crystal & symmetry & method & remark & result & experiment \\
\hline
potassium chromate (K$_{2}$CrO$_{4}$) & Pnma & PBE+U & - & top Γ-point phonon frequency ν$_{max}$ with the long-range dipole-dipole (LO-TO) correction 956 cm^-1 & - \\
tetragonal thallium indium ditelluride & - & vdW-DF3-opt2 & - & volume 32.6 Å³ per atom & volume 32.38 Å³/atom (diffraction) \\
iridarsenite (iridium diarsenide) & - & PBE+D3 & - & unit-cell parameter a 6.066 angstrom; b 6.090 angstrom; length of lattice vector c 6.179 angstrom; ∠(a, c) 113.16 degrees & a = 6.055, b = 6.072, c = 6.159 Å (powder, on the paper's own axes) \\
barium magnesium niobate (Ba$_{3}$MgNb$_{2}$O$_{9}$) & P$\bar{3}$m1 & LDA & of the electrons alone, at long wavelengths & refractive index 2.22; birefringence Δn 0.0343 & - \\